| Compound | Space group | observed | Functional | Calculated band gap Eg [eV] |
|---|---|---|---|---|
| trigonal Ti3B5O | P-3m1 | - | r2SCAN meta-GGA | 0.0 |
| trigonal GdCu18In9Ga8O36 | P-3m1 | - | HSE06 hybrid DFT | 1.9 |
| tetragonal ZnBeSe2 | I-42d | - | HSE06 hybrid DFT | 3.6 |
| tetragonal CdInAlSnN4 | I-4 | - | HSE06 hybrid DFT | 1.5 |
| CdZrO3 | Pnma | - | DD-RSH-CAM with spin-orbit coupling | 5.0 |
| orthorhombic BaCaO2 | Pnma | - | r2SCAN0 | 5.3 |
| orthorhombic Cr4C3N | Fmm2 | - | r2SCAN meta-GGA | 0.0 |
| SrSi6N8 | Imm2 | band gap = 3.6 eV (powder, diffuse reflectance edge) | G0W0 with spin-orbit coupling | 5.2 |
| monoclinic LiTa5O13 | Pc | - | HSE06 hybrid DFT | 4.0 |
| trigonal ZnGaIO6 | P321 | - | HSE06 hybrid DFT | 3.0 |
| monoclinic Rb3W2O8 | C2/m | - | HSE06 hybrid DFT | 2.8 |
| tetragonal Cu2BeSiS4 | I-42m | - | HSE06 hybrid DFT | 2.7 |
| cubic PbTh3O8 | I-43m | - | HSE06 hybrid DFT | 2.8 |
| trigonal Ba3Ga4O6(AsO4)2 | P321 | - | HSE06 hybrid DFT | 4.3 |
| monoclinic La12Ni8O27 | Cm | - | r2SCAN+U | 0.7 |
| cubic Au3VTe4 | P-43m | - | HSE06 with spin-orbit coupling | 0.8 |
| triclinic MgSn3O7 | P-1 | - | HSE06 hybrid DFT | 3.3 |
| hexagonal Y7AmB16 | P6/mmm | - | r2SCAN meta-GGA | 0.0 |
| tetragonal BaAgSF | P4/nmm | - | DD-RSH-CAM with spin-orbit coupling | 3.4 |
| Mn12Ge11O32(CO4) | P1 | - | HSE06 hybrid DFT | 2.8 |
| YCuSe2 | P3m1 | - | an optimally tuned hybrid with spin-orbit coupling | 2.2 |
| GeAs | R-3 | GeAs (monoclinic layered, C2/m): band gap = 0.8 eV (single crystal, 77 K, scanning tunnelling spectroscopy) | HSE06 hybrid DFT | 1.9 |
| monoclinic W3Mo2O15 | P2_1/m | - | HSE06 hybrid DFT | 2.6 |
| T2-MgAl2C2 | P-3m1 | - | r2SCAN+rVV10 | 2.1 |